Q: What does DFT (r2SCAN) give for rhodochrosite (MnCO3) (R-3c)?
A: The a is 4.772 angstrom and the lattice parameter c is 15.580 angstrom.
Experiment gives MnCO3 (R-3c) a = 4.78, c = 15.67 Å (rhodochrosite).

Task: estimate the DFT (r2SCAN) result for HfRh3 (Pm-3m).
Answer: longitudinal sound speed 5.50 km s⁻¹, speed of sound (shear) 3.05 km s⁻¹ and Debye temp. 408 K
In the lab, it shows a Debye temperature of 400 K (Cu3Au type, calorimetric, annealed 3 h at 1700 °C, low-temperature specific heat).

Task: estimate the r²SCAN+rVV10 result for lacunar spinel GaMo4S8 (F-43m, #216).
Answer: net spin moment 0.08 μB/atom

Q: What does r²SCAN, at 300 K with vibrations give for MgCu2 (Fd-3m)?
A: The average volume per atom is 14.3 Å³/atom.
As measured, it has a volume of 14.42 Å³/atom (diffraction).

Task: estimate the PBE0 result for half-Heusler ZrNiSn (F-43m).
Answer: calculated min. direct gap 1.84 eV
In experiments on ZrNiSn (F-43m), the smallest direct gap is 1.0 eV (half-Heusler, single crystal, optical reflectivity with Kramers-Kronig analysis).

Q: What does r²SCAN+D3 give for RuIn3 (P42/mnm)?
A: The a is 6.996 angstrom and the lattice parameter c is 7.248 angstrom.
In experiments on it, a = 7.003, c = 7.247 Å (diffraction).

Q: What does AFQMC, under hydrostatic pressure give for rock-salt RbBr (at the r2SCAN+rVV10 geometry) (remark: in a supercell of 8 atoms, carried to the infinite crystal by the RPA)?
A: The K_0 is 16 GPa.
As measured, it has a bulk modulus of 16 GPa (4.2 K).

Q: What does r²SCAN+D4 give for ZrSnS3 (Pnma)?
A: The calculated min. direct gap is 1.19 eV.
When ZrSnS3 (Pnma) is measured, the band gap is 1.21 eV (powder, optical measurement).

Task: estimate the revTPSS result for FeB-type MnB (Pnma).
Answer: E_f -0.58 eV/atom
When it is measured, the formation enthalpy is -75.3 kJ/mol (298 K).

Task: estimate the vdW-DF3-opt2 result for C15 LaRh2.
Answer: average volume per atom 18.5 Å³/atom
Experiment gives it a volume of 18.49 Å³/atom (diffraction).

Task: estimate the PBEsol-1/2 result for Ba2V4Te3O18 (C2/c, #15) (with r2SCAN cell and atomic positions).
Answer: calculated min. direct gap 3.41 eV

Q: What does vdW-DF2 give for LiCa3OsO6 (R-3c)?
A: The average volume per atom is 13.0 Å³/atom.
In experiments on LiCa3OsO6 (R-3c), the volume is 12.17 Å³/atom (290 K, diffraction).

Q: What does DFT-PBEsol give for bixbyite Sc2O3?
A: The E_f is -3.65 eV/atom.
Measurements on Sc2O3 (Ia-3) find a formation enthalpy of -1906.7 kJ/mol (298 K).

Q: What does revPBE give for ZnS2 (Pa-3, #205)?
A: The average volume per atom is 18.5 Å³/atom.

Q: What does r²SCAN+D3 give for Pt2Si (I4/mmm)?
A: The average volume per atom is 15.2 Å³/atom.
Measurements on it find a volume of 15.49 Å³/atom (diffraction).

Q: What does DFT-PBE give for Cd4As2Br3 (Pa-3)?
A: The E_f is -0.52 eV/atom.

Q: What does PBE0 give for orthorhombic Ag8SnSe6 (with r2SCAN cell and atomic positions) (remark: it relaxed far from the starting structure)?
A: The calculated E_g is 1.43 eV.
In the lab, Ag8SnSe6 (Pmn21) shows a band gap of 0.82 eV.

Q: What does SCAN give for langbeinite-type Tl2Cd2(SO4)3?
A: The a is 10.368 angstrom.
In the lab, it shows a = 10.421 Å (295 K, diffraction).

Task: estimate the HSEsol result for Cd4P2I3 (Pbca).
Answer: calculated E_g 2.37 eV

Task: estimate the BLYP result for α-BiTaO4.
Answer: E_f -2.33 eV/atom

Task: estimate the DFT-PBE result for TlAsS2 (P21/c).
Answer: E_f -0.28 eV/atom

Task: estimate the OFR2 result for Pd (Fm-3m).
Answer: effective isotropic shear modulus μ 50.0 GPa, E_iso 138 GPa, Poisson coefficient ν in the isotropic approximation 0.382, elastic constant C11 231 GPa, elastic constant C12 177 GPa and elastic constant C13 177 GPa
As measured, Pd (Fm-3m) has a shear modulus of 44.1 GPa (polycrystal, 293 K), a Young's modulus of 115 GPa, a Poisson's ratio of 0.39 (polycrystal, 295 K), a C11 of 227.1 GPa (fcc, 298 K) and a C12 of 176 GPa (cubic, single crystal, 298 K, adiabatic).

Task: estimate the r²SCAN0 result for YB6 (Pm-3m, #221).
Answer: K_0 185 GPa
In experiments on it, the bulk modulus is 165.9 GPa (cubic CaB6-type, 300 K, synchrotron X-ray diffraction in diamond anvil cell).

Q: What does DFT-PBEsol give for tetragonal LaC2?
A: The E_f is -0.13 eV/atom.
As measured, it has a formation enthalpy of -17 kcal/mol, or -0.246 eV/atom (298 K).

Task: estimate the PBE0 result for CaPtO3 (Cmcm, #63).
Answer: E_f -1.65 eV/atom

Q: What does r²SCAN+rVV10 give for PtTe (R-3m)?
A: The longitudinal sound speed is 3.02 km s⁻¹, the speed of sound (shear) is 1.57 km s⁻¹ and the Debye temp. is 179 K.

Task: estimate the r²SCAN+D3 result for Ni3B (Pnma, #62).
Answer: average volume per atom 9.0 Å³/atom
Experimentally, it has a volume of 9.48 Å³/atom (293 K, diffraction).

Task: estimate the optB86b-vdW result for TlHgCl3 (Pnma).
Answer: average volume per atom 27.4 Å³/atom

Task: estimate the AM05 result for xenotime-type ScPO4.
Answer: a 6.607 angstrom and lattice parameter c 5.775 angstrom
As measured, it has a = 6.574, c = 5.791 Å (diffraction).

Q: What does DFT-PBEsol give for barite (BaSO4)?
A: The E_f is -2.35 eV/atom.
Experiment gives it a formation enthalpy of -1473 kJ/mol (barite, 298 K).

Task: estimate the r²SCAN+U result for Fe2BP3O12 (P6_3/m, #176).
Answer: spin magnetic moment μ_S on the iron atom 4.02 μ_B

Q: What does PBE0 give for anti-CdI2-type Ta2C?
A: The E_f is -0.79 eV/atom.
Experimentally, Ta2C (P-3m1) has a formation enthalpy of -51 kcal/mol (298 K).